DFT results

AlAgTe2 [I-42d, no. 122]
functional: r2SCAN
mean atomic volume: 30.7 Å³ per atom
observed: volume = 29.31 Å³/atom (diffraction)

Zr2Co [I4/mcm]
functional: rVV10
mean atomic volume: 18.7 Å³ per atom
observed: volume = 18.62 Å³/atom (diffraction)

AlRe2 [I4/mmm, no. 139]
functional: r2SCANh
heat of formation: -0.35 eV atom⁻¹

rutile IrO2
functional: PBE
a: 4.529 Å
observed: a = 4.48, c = 3.14 Å (tetragonal)